Simulation summary

PBEsol run on WS2, sheet finished: lattice constant a = 3.146 Å, mean nearest-neighbour distance = 2.400 Å, thickness d from the bottommost to the topmost atom = 3.137 Å, minimum distance from S to its nearest neighbors = 2.400 Å, d_max from S to its first coordination shell = 2.400 Å
PBEsol run on Mo2CrN3 (space group Cmc21), +1.2% biaxial strain in the (001) plane finished: lattice constant a = 2.818 Å, b-axis length = 14.69 Å, cell parameter along the c axis = 5.418 Å, theoretical density = 8.467 g cm⁻³, mean nearest-neighbour distance = 2.087 Å, minimum distance from Mo to its nearest neighbors = 2.110 Å
PBE+D3(BJ) run on Pt1 S4 Sn1 (space group C2/m, monoclinic), pressurized to 1 GPa finished: lattice constant a = 12.23 Å, b-axis length = 3.608 Å, cell parameter along the c axis = 6.248 Å, theoretical density = 6.174 g cm⁻³, mean nearest-neighbour distance = 2.422 Å, mean Sn-site bond distance (CN = 6) = 2.560 Å
PBEsol run on O5 V1 W1 (space group I4mm, tetragonal), pressurized to 3 GPa finished: lattice constant a = 5.075 Å, cell parameter along the c axis = 8.779 Å, theoretical density = 4.625 g cm⁻³, mean nearest-neighbour distance = 1.800 Å, minimum distance from V to its nearest neighbors = 1.767 Å, d_max from V to its first coordination shell = 1.814 Å
r2SCAN run on SnCdSe2 (space group P4/mmm), +1.2% uniaxial strain along [001] finished: lattice constant a = 4.129 Å, cell parameter along the c axis = 5.910 Å, theoretical density = 6.414 g cm⁻³, mean nearest-neighbour distance = 2.919 Å, minimum distance from Se to its nearest neighbors = 2.919 Å, d_max from Se to its first coordination shell = 2.955 Å
PBE+D3(BJ) run on Nb1 S7 Se1 W3 (space group Pm, monoclinic), uniaxial strain ∥ [100]: +1% finished: lattice constant a = 5.612 Å, b-axis length = 3.201 Å, cell parameter along the c axis = 12.04 Å, theoretical density = 7.277 g cm⁻³, mean nearest-neighbour distance = 2.425 Å, minimum distance from Se to its nearest neighbors = 2.534 Å
PBE run on Bi1 Ge2 Sb3 Te8 (space group Cm, monoclinic) finished: lattice constant a = 26.89 Å, b-axis length = 4.315 Å, cell parameter along the c axis = 7.511 Å, theoretical density = 6.661 g cm⁻³, mean nearest-neighbour distance = 2.983 Å, lattice parameter β (conventional cell) = 95.35 deg
PBEsol run on B2 Co1 Mn1 (space group Pmn2₁, orthorhombic), uniaxial strain ∥ [100]: +1% finished: lattice constant a = 3.040 Å, b-axis length = 5.197 Å, cell parameter along the c axis = 3.967 Å, theoretical density = 7.181 g cm⁻³, mean nearest-neighbour distance = 1.962 Å, minimum distance from Co to its nearest neighbors = 2.074 Å
r2SCAN run on TaNbCN (space group P4/mmm), -2.4% biaxial strain in the (001) plane finished: lattice constant a = 3.061 Å, cell parameter along the c axis = 4.494 Å, theoretical density = 11.82 g cm⁻³, mean nearest-neighbour distance = 2.165 Å, minimum distance from Nb to its nearest neighbors = 2.165 Å, d_max from Nb to its first coordination shell = 2.247 Å
PBE run on B2 Fe1 Ni1 (space group Amm2, orthorhombic) finished: lattice constant a = 2.995 Å, b-axis length = 2.913 Å, cell parameter along the c axis = 7.349 Å, theoretical density = 7.052 g cm⁻³, mean nearest-neighbour distance = 1.963 Å
PBEsol run on Fe3 In1 O6 (space group R3, rhombohedral), (0001) plane strained biaxially by +1.5% finished: lattice constant a = 5.211 Å, cell parameter along the c axis = 13.62 Å, theoretical density = 5.884 g cm⁻³, mean nearest-neighbour distance = 1.962 Å, minimum distance from Fe to its nearest neighbors = 1.939 Å, d_max from Fe to its first coordination shell = 2.148 Å
PBEsol run on Li4 Nb1 O4 (space group I4/m, tetragonal), pressurized to 4 GPa finished: lattice constant a = 7.516 Å, cell parameter along the c axis = 3.207 Å, theoretical density = 3.386 g cm⁻³, mean nearest-neighbour distance = 1.886 Å, minimum distance from O to its nearest neighbors = 1.881 Å, d_max from O to its first coordination shell = 2.028 Å
LDA run on C3 Si2 Ti5 (space group C2/m, monoclinic), pressurized to 3 GPa finished: lattice constant a = 5.190 Å, b-axis length = 2.997 Å, cell parameter along the c axis = 15.07 Å, theoretical density = 4.727 g cm⁻³, mean nearest-neighbour distance = 2.183 Å, avg. 1NN shell distance (Ti site) = 2.088 Å
PBE+D3(BJ) run on Nb1 S2 Te2 W1 (space group P3m1, trigonal), uniaxial strain ∥ [1-100]: +0.5% finished: lattice constant a = 3.405 Å, cell parameter along the c axis = 12.89 Å, theoretical density = 7.673 g cm⁻³, mean nearest-neighbour distance = 2.546 Å, minimum distance from Nb to its nearest neighbors = 2.442 Å, d_max from Nb to its first coordination shell = 2.447 Å
PBE run on Co1 Ni2 O6 Te1 (space group R3, rhombohedral), (0001) plane strained biaxially by -1.5% finished: lattice constant a = 5.087 Å, cell parameter along the c axis = 14.19 Å, theoretical density = 6.265 g cm⁻³, mean nearest-neighbour distance = 2.001 Å, minimum distance from Te to its nearest neighbors = 2.000 Å, d_max from Te to its first coordination shell = 2.024 Å
PBEsol run on Ge1 Mo1 Si5 W2 (space group I4mm, tetragonal) finished: lattice constant a = 3.217 Å, cell parameter along the c axis = 23.66 Å, theoretical density = 9.177 g cm⁻³, mean nearest-neighbour distance = 2.598 Å
PBEsol run on Pd3 Rb2 Se4 (space group Fddd, orthorhombic), (001) plane strained biaxially by +1.5% finished: lattice constant a = 6.444 Å, b-axis length = 11.24 Å, cell parameter along the c axis = 26.53 Å, theoretical density = 5.571 g cm⁻³, mean nearest-neighbour distance = 2.707 Å, minimum distance from Se to its nearest neighbors = 2.458 Å [expt.: Pd3 Rb2 Se4 (Fddd): a = 11.076 Å (Guinier X-ray powder diffraction, on the paper's own axes)]
PBEsol run on Cd1 O3 Zr1 (space group R3c, rhombohedral) finished: lattice constant a = 5.552 Å, cell parameter along the c axis = 14.50 Å, theoretical density = 6.476 g cm⁻³, mean nearest-neighbour distance = 2.090 Å, minimum distance from Zr to its nearest neighbors = 2.056 Å, d_max from Zr to its first coordination shell = 2.160 Å
PBE run on Al1 Ga2 P3 (space group I-4m2, tetragonal) finished: lattice constant a = 3.895 Å, cell parameter along the c axis = 16.50 Å, theoretical density = 3.442 g cm⁻³, mean nearest-neighbour distance = 2.382 Å, minimum distance from Ga to its nearest neighbors = 2.384 Å, d_max from Ga to its first coordination shell = 2.388 Å
PBE run on ordered Sc₀.₅Al₀.₅N (space group P4/mmm, tetragonal), (001) plane strained biaxially by +2% finished: lattice constant a = 3.124 Å, cell parameter along the c axis = 4.293 Å, theoretical density = 3.961 g cm⁻³, mean nearest-neighbour distance = 2.147 Å, minimum distance from Sc to its nearest neighbors = 2.147 Å, d_max from Sc to its first coordination shell = 2.209 Å
r2SCAN run on KScZr2O6 (space group Amm2) finished: lattice constant a = 8.225 Å, b-axis length = 5.716 Å, cell parameter along the c axis = 6.008 Å, theoretical density = 4.262 g cm⁻³, mean nearest-neighbour distance = 2.096 Å
rVV10 run on ordered Sn₁.₅Si₀.₅C (space group P3m1, trigonal), pressurized to 2 GPa finished: lattice constant a = 3.284 Å, cell parameter along the c axis = 12.20 Å, theoretical density = 5.950 g cm⁻³, mean nearest-neighbour distance = 2.146 Å, minimum distance from Si to its nearest neighbors = 2.034 Å, d_max from Si to its first coordination shell = 2.034 Å
PBE run on As2 Ca1 Pd2 (space group I4/mmm, tetragonal) finished: lattice constant a = 4.359 Å, cell parameter along the c axis = 10.24 Å, theoretical density = 6.873 g cm⁻³, mean nearest-neighbour distance = 2.680 Å [expt.: a = 4.299, c = 10.102 Å]
PBE run on O6 Pb2 Sn1 Ti1 (space group Pmm2, orthorhombic), (100) plane strained biaxially by -1.5% finished: lattice constant a = 4.081 Å, b-axis length = 7.883 Å, cell parameter along the c axis = 4.213 Å, theoretical density = 8.295 g cm⁻³, mean nearest-neighbour distance = 2.060 Å, minimum distance from Sn to its nearest neighbors = 2.025 Å